## alpha-RhBi2
r²SCAN results
cell volume per atom: 24.8 Å³ per atom
measured: volume 24.14 Å³/atom (diffraction)

## BaSrSi2N4 (Cmc21)
r²SCAN+rVV10 results
cell volume per atom: 14.4 Å³ per atom

## rocksalt SnSe
r²SCAN+rVV10 results
cell volume per atom: 26.8 Å³ per atom
measured: volume 27.27 Å³/atom (diffraction)

## trigonal Al4Mo2O9 (P-3c1, No. 165)
HSE results
cell volume per atom: 9.3 Å³ per atom

## orthorhombic Pr3Ru2Cu (Pnma, No. 62), spin-unpolarized
r²SCAN results
cell volume per atom: 23.1 Å³ per atom

## Mg2FeO3 (P-3m1)
HSE results
cell volume per atom: 9.6 Å³ per atom

## rhombohedral YIn2O2 (R-3m, No. 166)
r²SCAN results
cell volume per atom: 20.2 Å³ per atom

## cubic Tb4Al13 (Im-3m, No. 229)
r²SCAN results
cell volume per atom: 19.5 Å³ per atom

## monoclinic Ba4WO7 (P21, No. 4)
B3LYP results
cell volume per atom: 18.6 Å³ per atom

## Lu5Ag2Sb (I4/mcm)
r²SCAN+rVV10 results
cell volume per atom: 24.3 Å³ per atom

## monoclinic K2MgAu9 (P2/m, No. 10)
r²SCAN results
cell volume per atom: 21.5 Å³ per atom

## triclinic MgHgGeSiAsP3 (P1, No. 1)
r²SCAN+rVV10 results
cell volume per atom: 22.0 Å³ per atom

## orthorhombic W3Se4S2 (Cmcm, No. 63)
HSE06+D3 results
cell volume per atom: 18.2 Å³ per atom

## Zn7Ge(SH)8Cl8 (P1)
r²SCAN results
cell volume per atom: 20.9 Å³ per atom

## L12-ordered Fe3Pt
r²SCAN results
cell volume per atom: 13.1 Å³ per atom
measured: volume 14.49 Å³/atom (diffraction)

## triclinic BiRhTi4Sn14O40 (P-1, No. 2)
r²SCANh results
cell volume per atom: 11.7 Å³ per atom

## tetragonal LiRuAlSi (P4mm, No. 99)
r²SCAN results
cell volume per atom: 12.9 Å³ per atom

## orthorhombic LiUO3Cl (Imma, No. 74)
r²SCAN+rVV10 results
cell volume per atom: 18.3 Å³ per atom

## rhombohedral Ga8C3N4 (R-3m, No. 166)
r²SCAN results
cell volume per atom: 11.9 Å³ per atom

## monoclinic Te4S5 (C2, No. 5)
r²SCAN+rVV10 results
cell volume per atom: 28.1 Å³ per atom

## monoclinic CuNbMo2Se6 (Pm, No. 6)
r²SCAN+rVV10 results
cell volume per atom: 19.8 Å³ per atom

## orthorhombic TiMnSb (Pnma, No. 62)
r²SCAN results
cell volume per atom: 18.3 Å³ per atom

## monoclinic GdAl22Si6BO48 (Pm, No. 6)
r²SCAN results
cell volume per atom: 9.5 Å³ per atom

## monoclinic Ta2O5 (C2/m, No. 12)
GGA-PBEsol results
cell volume per atom: 18.1 Å³ per atom
measured: Ta2O5 (Pmmm): volume 12.73 Å³/atom (diffraction)